[DFT (PBEsol)] In2AlP3 (P-3m1, no. 164), (10-10) slab, 6.5-Å-thick slab: mean nearest-neighbour (NN) spacing = 2.531 Å, height difference between the highest and lowest nuclei in the film = 6.795 Å, shortest interatomic contact = 2.396 Å
[HSE06 hybrid DFT] SnGeSi2O8 (Cmm2, no. 35), V_Si^0 (site 2 of 2), supercell size: 24 atoms: computed maximum bandgap in the neighbourhood of the Fermi energy = 2.735 eV, computed electronic gap between occupied and empty levels = 0.000 eV, net spin magnetic moment per cell = 4 Bohr magnetons, highest spin moment of any atom = 0.648 Bohr magnetons
[r2SCAN meta-GGA] GeSi3H, sheet, with Br for the outermost H: EA = 4.82 eV
[PET-MAD-S 1.6 (machine-learned potential)] CsRbBa2I6 (Pmn21): K0 = 12 GPa
[HSE06@PBE] PbMg2S3O12 (P63/m, no. 176), V_Mg^0, supercell size: 36 atoms: computed maximum bandgap in the neighbourhood of the Fermi energy = 4.521 eV, computed electronic gap between occupied and empty levels = 2.412 eV
[rigid-ion Morse (force field)] SrCa3O4 (C2/m, no. 12): wavenumber of the lowest-lying optical phonon at the Brillouin zone centre (negative if imaginary) = 134.9 cm⁻¹
[DFT (PBE)] lead(II) zirconate (Amm2, no. 38): a-axis length = 4.163 Å, lattice parameter b = 5.925 Å, lattice parameter c = 6.082 Å, volumetric mass density = 7.670 g/cc, mean nearest-neighbour (NN) spacing = 2.110 Å, mean bond length at the Zr site for 6-fold coordination = 2.124 Å [experimental value: a = 4.134, b = 5.89, c = 5.897 Å (diffraction, on the paper's own axes); PbZrO3 (Pbam): density = 8.3 g/cm³]
[PET-OMat-S (machine-learned potential)] Hf2VC3 (Immm): K0 = 241 GPa
[DFT (PBEsol)] PtSe2, Bi substituting for Pt in a sheet, 14.3% Bi (remark: doubtful): electronic DOS in a window of about ±0.4 eV centered on the Fermi energy = 0.146 states/eV per atom
[PET-OMat-S (machine-learned potential)] GaSb (R3m), Zn substituting for Ga, under -1.5% of biaxial strain in the (111) plane, 1 in 16: energy of substitution = 0.16 eV
[r²SCAN+D3(BJ)-ATM] GaAlB4N6 (Cm, no. 8), V_N^0 (site 6 of 6), 36-atom supercell, elemental reference states: formation enthalpy = 5.39 eV
[SCAN] inverse Heusler Mn2RuSi, Ru_Si^0, supercell size: 32 atoms (remark: doubtful): electronic DOS in a window of about ±0.4 eV centered on the Fermi energy = 0.535 states/eV per atom, DOS spin polarization near EF = 42.89 %, net spin magnetic moment per cell = 11.96 Bohr magnetons, highest spin moment of any atom = 3.230 Bohr magnetons
[MACE-MPA-0 (machine-learned potential)] CrTaO4 (I41md), (110) surface, 9.3 Å film: surface energy per unit area = 1.25 J/m2
[DFT (PBE)] ReCrO6, isolated sheet: vacuum work function = 6.61 eV
[DFT (PBEsol)] MgZnO2 (R3m, no. 160): K0 = 131 GPa
[SevenNet-l3i5 (machine-learned potential)] Be2Si2AsP3 (Pm): K0 = 78 GPa
[DFT (PBE)] GeSiO4 (Cc, no. 9), (010) slab, 8.9-Å-thick slab: EA = 4.32 eV
[DFT-LDA] Ag3Cr3SeS2Te3 (Cm, no. 8): mean bond length at the Se site for 6-fold coordination = 2.662 Å, mean bond length at the S site for 6-fold coordination = 2.504 Å
[DFT (PBE)] FeSi-type ruthenium monosilicide, Fe_Ru, x_Fe = 25%: a-axis length = 4.674 Å, average nearest-neighbor distance at the 13-coordinate dopant site = 2.663 Å, relative change in volume per atom = -3.836 %
[DFT (PBEsol)] MgZn4Se5 (Cm): a-axis length = 6.951 Å, lattice parameter b = 4.022 Å, lattice parameter c = 16.62 Å, volumetric mass density = 4.913 g/cc, mean nearest-neighbour (NN) spacing = 2.446 Å, mean bond length at the Mg site for 4-fold coordination = 2.527 Å
[DFT-LDA] wurtzite gallium mononitride, H_i^0, in the gallium-rich limit, using a cell of 36 atoms: formation enthalpy = 2.62 eV
[DFT (PBEsol)] calcite calcium carbonate, V_Ca^0, 40-atom supercell, elemental reference states: formation enthalpy = 9.94 eV
[DFT (PBE)] MoAlB MAB phase (Cmcm), (001) surface, 9.3 Å film: electronic DOS in a window of about ±0.2 eV centered on the Fermi energy = 0.437 states/eV per atom
[DFT-LDA] Ti4CN3 (Cmmm), neutral O interstitial, 32-atom cell: electronic DOS in a window of about ±0.4 eV centered on the Fermi energy = 0.342 states/eV per atom